Crystal, Symmetry, Case, Method, Remark, Result, experimental value
hexagonal CaClF, P6_3/mmc, +0.75% [1-100] uniaxial strain, HSE06@PBE, -, calculated Eg 7.16 eV, -
monoclinic O5TaV, P2/m, -, MACE-MPA-0 (machine-learned potential), -, atomic volume 13.3 Å^3/atom, O5TaV (Pnma): volume 16.19 Å³/atom (diffraction)
orthorhombic Ge2N2O, Cmc2_1, -1% (100) biaxial strain, DFT-PBE, -, lattice parameter a 9.473 angstrom; unit-cell edge length b 5.781 angstrom; unit cell dimension c 5.127 angstrom; D_calc 4.478 g cm⁻³; average nearest-neighbor distance 1.802 angstrom; shortest Ge–X distance (X in the first shell) 1.781 angstrom, "Ge2N2O (Cmc21): a = 9.312, b = 5.755, c = 5.105 Å (diffraction, on the paper's own axes)"
tetragonal Nd2O6TiZn, P4/mmm, -, rigid-ion Morse (force field), without LO-TO splitting, highest Γ-point phonon frequency 759 cm^-1, -
Ti, Fm-3m, -, DFT-PBEsol, -, bulk modulus K 117 GPa, "Ti (hcp, P63/mmc): bulk modulus 110 GPa"
orthorhombic ClNaO4, Cmcm, -, DFT (r2SCAN), -, calculated Eg 6.31 eV, -
tetragonal ruthenium oxide, P4_2/mnm, -, WC, doubtful: it includes the strain energy of another functional's geometry, ΔE relative to Pa-3 -43.95 meV per atom, -
monoclinic Cd2HgS2Se, Cm, -, DFT (LDA), -, calculated Eg 0.18 eV, -